Crystal	Space group	System	Theory	Result	lab value
WCu7	Fm-3m	-	r2SCAN	a-axis length 7.324 Å; ρ_calc 10.63 g/cm^3; mean nearest-neighbor separation 2.589 Å	-
Fe5Co2Pt2Ni	P4mm	-	PBEsol	a-axis length 2.683 Å; c-axis length 16.58 Å; ρ_calc 11.77 g/cm^3; mean nearest-neighbor separation 2.495 Å; shortest Ni–X distance (X in the first shell) 2.455 Å; longest Ni–neighbour distance in the first coordination sphere 2.683 Å	-
Fe10SnPb	C2/m	-	r2SCAN	a-axis length 8.441 Å; lattice constant b 8.516 Å; c-axis length 4.969 Å; ρ_calc 9.085 g/cm^3; mean nearest-neighbor separation 2.522 Å; conventional-cell β 115.2 deg	-
CuWO3F2	P21/m	at 4 GPa	r2SCAN	a-axis length 3.674 Å; lattice constant b 9.382 Å; c-axis length 5.183 Å; ρ_calc 6.487 g/cm^3; mean nearest-neighbor separation 1.848 Å; shortest O–X distance (X in the first shell) 1.759 Å	CuWO3F2 (P21/m): a = 5.223, b = 9.599, c = 3.67 Å (cell quoted from ICSD 60759, on the paper's own axes)
Pb3SnS4	C2/c	-	HSE06	a-axis length 14.53 Å; lattice constant b 8.387 Å; c-axis length 7.261 Å; ρ_calc 6.917 g/cm^3; mean nearest-neighbor separation 2.933 Å; conventional-cell β 109.5 deg	-
MgV2Se4	C2/m	-	r2SCAN	a-axis length 13.90 Å; lattice constant b 3.469 Å; c-axis length 6.096 Å; ρ_calc 5.471 g/cm^3; mean nearest-neighbor separation 2.520 Å; conventional-cell β 114.1 deg	-
Ge3PO4F3	P1	-	PBEsol	a-axis length 4.547 Å; lattice constant b 6.831 Å; c-axis length 6.905 Å; ρ_calc 3.447 g/cm^3; mean nearest-neighbor separation 1.736 Å	-
MgHg4S5	P3m1	uniaxially strained by -1% along [1-100]	r2SCAN	a-axis length 4.140 Å; c-axis length 33.95 Å; ρ_calc 6.455 g/cm^3; mean nearest-neighbor separation 2.533 Å; shortest Mg–X distance (X in the first shell) 2.445 Å; longest Mg–neighbour distance in the first coordination sphere 2.497 Å	-
C6H20Cl2N2O10	C2/c	at 3 GPa	rVV10	a-axis length 16.37 Å; lattice constant b 6.997 Å; c-axis length 13.01 Å; ρ_calc 1.916 g/cm^3; mean nearest-neighbor separation 1.164 Å; shortest Cl–X distance (X in the first shell) 1.464 Å	C6H20Cl2N2O10 (C2/c): a = 16.86, b = 7.266, c = 14.453 Å (single crystal, 150 K, single-crystal X-ray diffraction, on the paper's own axes)
Y6Ru4ZnCd	P4/mmm	at 2 GPa	r2SCAN	a-axis length 3.414 Å; c-axis length 42.67 Å; ρ_calc 7.449 g/cm^3; mean nearest-neighbor separation 2.948 Å; shortest Ru–X distance (X in the first shell) 2.886 Å; longest Ru–neighbour distance in the first coordination sphere 2.972 Å	-
HfZr2Pt4Ge4	Immm	pressurized to 8 GPa	r2SCAN	a-axis length 4.032 Å; lattice constant b 6.803 Å; c-axis length 13.21 Å; ρ_calc 13.12 g/cm^3; mean nearest-neighbor separation 2.544 Å; shortest Zr–X distance (X in the first shell) 2.891 Å	-
VSn2Se6	C2/m	-	r2SCAN+D3(BJ)	a-axis length 19.77 Å; lattice constant b 3.705 Å; c-axis length 5.945 Å; ρ_calc 5.814 g/cm^3; mean nearest-neighbor separation 2.610 Å; conventional-cell β 90.26 deg	-
BaAs2F8	C2/m	-	r2SCAN+D3(BJ)	a-axis length 9.376 Å; lattice constant b 5.048 Å; c-axis length 6.860 Å; ρ_calc 4.527 g/cm^3; mean nearest-neighbor separation 1.935 Å; conventional-cell β 97.17 deg	-
InGeTe3	P-31m	+1% biaxial strain in the (0001) plane	r2SCAN+rVV10	a-axis length 7.223 Å; c-axis length 7.168 Å; ρ_calc 5.847 g/cm^3; mean nearest-neighbor separation 2.640 Å; shortest Te–X distance (X in the first shell) 2.588 Å; longest Te–neighbour distance in the first coordination sphere 2.588 Å	-
Ga6Al2P5Sb3	R3m	-	r2SCAN	a-axis length 4.043 Å; c-axis length 79.60 Å; ρ_calc 4.387 g/cm^3; mean nearest-neighbor separation 2.414 Å	-
InGa6N7	R3m	uniaxially strained by -1% along [1-100]	r2SCAN	a-axis length 3.211 Å; c-axis length 55.81 Å; ρ_calc 6.265 g/cm^3; mean nearest-neighbor separation 1.954 Å; shortest Ga–X distance (X in the first shell) 1.921 Å; longest Ga–neighbour distance in the first coordination sphere 1.971 Å	-
BaPtTeO6	P312	-	r2SCAN	a-axis length 5.260 Å; c-axis length 5.821 Å; ρ_calc 6.620 g/cm^3; mean nearest-neighbor separation 2.036 Å	-
C6H16O14	P-1	-	HSE06+D3	a-axis length 6.104 Å; lattice constant b 6.920 Å; c-axis length 7.211 Å; ρ_calc 2.002 g/cm^3; mean nearest-neighbor separation 1.049 Å; shortest H–X distance (X in the first shell) 0.971 Å	-
MnCo2Pb	Fm-3m	-	PBEsol	a-axis length 6.003 Å; ρ_calc 11.67 g/cm^3; mean nearest-neighbor separation 2.599 Å; shortest Co–X distance (X in the first shell) 2.599 Å; longest Co–neighbour distance in the first coordination sphere 2.599 Å	-
W2Pb2S5Se3	P3m1	at 1 GPa	r2SCAN+rVV10	a-axis length 3.555 Å; c-axis length 23.82 Å; ρ_calc 7.513 g/cm^3; mean nearest-neighbor separation 2.583 Å; shortest W–X distance (X in the first shell) 2.471 Å; longest W–neighbour distance in the first coordination sphere 2.576 Å	-
In3Ga2AsSb4	Imm2	-	r2SCAN	a-axis length 4.448 Å; lattice constant b 4.456 Å; c-axis length 31.57 Å; ρ_calc 5.551 g/cm^3; mean nearest-neighbor separation 2.707 Å	-
Nb4WMo3	P4/mmm	-	r2SCAN	a-axis length 3.219 Å; c-axis length 12.91 Å; ρ_calc 10.47 g/cm^3; mean nearest-neighbor separation 2.788 Å	-
InGaN2	P3m1	-	r2SCAN	a-axis length 3.365 Å; c-axis length 11.02 Å; ρ_calc 6.534 g/cm^3; mean nearest-neighbor separation 2.014 Å	-
Sc4RuCo	I422	pressurized to 2 GPa	r2SCAN	a-axis length 6.270 Å; c-axis length 5.733 Å; ρ_calc 5.007 g/cm^3; mean nearest-neighbor separation 2.715 Å; shortest Sc–X distance (X in the first shell) 2.715 Å; longest Sc–neighbour distance in the first coordination sphere 2.715 Å	-
In2GaAs3	Immm	-	r2SCAN	a-axis length 3.925 Å; lattice constant b 5.595 Å; c-axis length 11.84 Å; ρ_calc 6.694 g/cm^3; mean nearest-neighbor separation 2.746 Å	-
V2CoIrSi2	P-4m2	uniaxially strained by -1% along [110]	HSE06	a-axis length 3.879 Å; c-axis length 11.20 Å; ρ_calc 8.070 g/cm^3; mean nearest-neighbor separation 2.372 Å; shortest Co–X distance (X in the first shell) 2.332 Å; longest Co–neighbour distance in the first coordination sphere 2.352 Å	-
SrSn3Ti4O12	Amm2	uniaxially strained by -1% along [010]	r2SCAN	a-axis length 7.651 Å; lattice constant b 7.517 Å; c-axis length 9.285 Å; ρ_calc 5.144 g/cm^3; mean nearest-neighbor separation 1.957 Å; shortest Sn–X distance (X in the first shell) 2.263 Å	-
Zr3Ni4Ge2Si2	Immm	(010) plane strained biaxially by +1%	r2SCAN	a-axis length 3.911 Å; lattice constant b 6.388 Å; c-axis length 12.96 Å; ρ_calc 7.282 g/cm^3; mean nearest-neighbor separation 2.482 Å; shortest Si–X distance (X in the first shell) 2.361 Å	-
InGa4N2As3	R3m	uniaxially strained by +2.4% along [11-20]	PBEsol	a-axis length 3.720 Å; c-axis length 46.78 Å; ρ_calc 5.652 g/cm^3; mean nearest-neighbor separation 2.211 Å; shortest Ga–X distance (X in the first shell) 1.927 Å; longest Ga–neighbour distance in the first coordination sphere 2.462 Å	-
Zr4Fe2Pt2SbAs3	C2	(100) plane strained biaxially by -3%	r2SCAN	a-axis length 13.65 Å; lattice constant b 5.911 Å; c-axis length 5.929 Å; ρ_calc 9.327 g/cm^3; mean nearest-neighbor separation 2.539 Å; shortest As–X distance (X in the first shell) 2.522 Å	-
InAlPSb	P21/m	(001) plane strained biaxially by -1%	r2SCAN	a-axis length 3.771 Å; lattice constant b 4.921 Å; c-axis length 9.871 Å; ρ_calc 5.376 g/cm^3; mean nearest-neighbor separation 2.587 Å; shortest Al–X distance (X in the first shell) 2.387 Å	-
Ti3Se4	C2/m	pressurized to 4 GPa	PBEsol	a-axis length 13.16 Å; lattice constant b 3.417 Å; c-axis length 6.306 Å; ρ_calc 6.075 g/cm^3; mean nearest-neighbor separation 2.515 Å; shortest Ti–X distance (X in the first shell) 2.499 Å	-